DFT results

Ti3Sb (P63/mmc, hexagonal) by LDA (VWN) => electronic DOS in a window of about ±0.2 eV centered on the Fermi energy 1.433 states/eV per atom
NbTa2N3 (P-6, hexagonal) by PBEsol => ρλ along the c-axis 35.74 10⁻¹⁶ Ω m², Poisson's ratio from the Hill-averaged bulk and shear moduli 0.252, longitudinal sound speed in the polycrystalline material 6.825 km s⁻¹, shear sound speed (polycrystalline) 3.930 km s⁻¹, θ_D from elastic constants 580.0 K
AlTi2C MAX phase (P63/mmc, hexagonal) by PBEsol => room-temperature resistivity 11 μΩ cm; vs observed: resistivity = 39 μΩ cm (300 K)
α-germanium(II) telluride (R3m, rhombohedral) by PBEsol => cell volume per atom 26 Å³/atom; vs observed: GeTe (Fm-3m): volume = 27.16 Å³/atom (diffraction)
NiB (Cmcm), -1.6% biaxial strain in the (100) plane by PET-OMAD-S (machine-learned potential) => strain energy 4.671 meV/atom, direction-averaged in-plane stress σ_ip (positive for tension) -6.108 GPa
HfSiC2 (R3m, rhombohedral), +1% isotropic strain within the (0001) plane by HSE06@PBE => calculated E_gap 2.1 eV
rock-salt NbC (Fm-3m), -1.6% biaxial strain in the (001) plane by PBEsol => room-temperature resistivity 16 μΩ cm; vs observed: unstrained NbC (Fm-3m): resistivity = 19 μΩ cm
rock-salt scandium monoarsenide, -1% isotropic strain within the (001) plane by PBEsol => room-temperature resistivity 13 μΩ cm; vs observed: unstrained ScAs (Fm-3m): resistivity = 219 μΩ cm (powder, 300 K, four-lead)
TiP-type zirconium monoarsenide (P63/mmc, hexagonal), P = 16 GPa by r²SCAN => calculated E_gap 0.0 eV; vs observed: ZrAs (P63/mmc) at ambient pressure: band gap = 0 eV (metallic, no gap)
w-aluminium nitride, +1.2% isotropic strain within the (0001) plane by PBEsol => cell volume per atom 11 Å³/atom; vs observed: unstrained AlN (P63mc): volume = 10.43 Å³/atom (diffraction)
RuSe2 (Pa-3), at 4.5 GPa by PBEsol => cell volume per atom 17 Å³/atom; vs observed: RuSe2 (Pa-3) at ambient pressure: volume = 17.41 Å³/atom (diffraction)
CsCl-type RuSc by PBEsol (remark: doubtful: the k-mesh, or the interpolation on it, may be too coarse) => e-ph coupling constant 0.424, mean free path l_e of conduction electrons at 300 K 9.405 nm
CuAgRuTi (I-4m2, tetragonal) by PET-MAD-S 1.6 (machine-learned potential) => E_form -0.1 eV atom⁻¹
wurtzite gallium mononitride (P63mc, hexagonal), -1% uniaxial deformation along [0001] by PET-OMat-S (machine-learned potential) => strain energy 1.348 meV/atom, stress along the uniaxial loading direction (positive for tension) -3.580 GPa
CoNiSn2 (P4/mmm) by r²SCAN (remark: without LO-TO splitting) => highest Γ-point phonon frequency 187 cm-1
cubic perovskite barium lithium fluoride, P = 6 GPa by PBEsol => cell volume per atom 12 Å³/atom
wurtzite aluminum monophosphide by GFN1-xTB (tight binding) => cell volume per atom 22 Å³/atom
Ga3Nb (I4/mmm, tetragonal) by r²SCAN => electronic DOS in a window of about ±0.2 eV centered on the Fermi energy 0.138 states/eV per atom, Drude ħω_p (rms average over x, y and z) 2.136 eV, ab-plane unscreened plasma frequency 2.070 eV, c-axis Drude plasma frequency 2.263 eV, ρ × λ (directional average) 52.22 10⁻¹⁶ Ω m², in-plane ρλ product 59.00 10⁻¹⁶ Ω m²
zinc monoxide (ZnO) (F-43m, cubic) by PBEsol => shear modulus (VRH average) 38.88 GPa, VRH Young's modulus 107.2 GPa, energy difference ΔE with respect to the wurtzite phase 6.99 meV/atom, Poisson's ratio from the Hill-averaged bulk and shear moduli 0.378, longitudinal sound speed in the polycrystalline material 5.886 km s⁻¹; vs observed: ZnO (P63mc): shear modulus = 44.2 GPa, Young's modulus = 122 GPa (single crystal), Poisson's ratio = 0.36 (polycrystal, 298 K), longitudinal speed of sound = 6350 m/s
zinc-blende beryllium telluride by PBEsol => K_0 61 GPa; vs observed: bulk modulus = 66.8 GPa
rutile plumbic oxide, P = 6 GPa by PBE => calculated E_gap 0.0 eV; vs observed: PbO2 (β, P42/mnm) at ambient pressure: optical gap = 1.7 eV
LiNaO (F-43m, cubic) by PBEsol => cell volume per atom 11 Å³/atom
ordered Hg0.5Zn0.5Se (R3m, rhombohedral) by optB88-vdW => calculated E_gap 0.0 eV
Al3AgCo (P3m1, trigonal) by PBEsol => electronic DOS in a window of about ±0.2 eV centered on the Fermi energy 0.267 states/eV per atom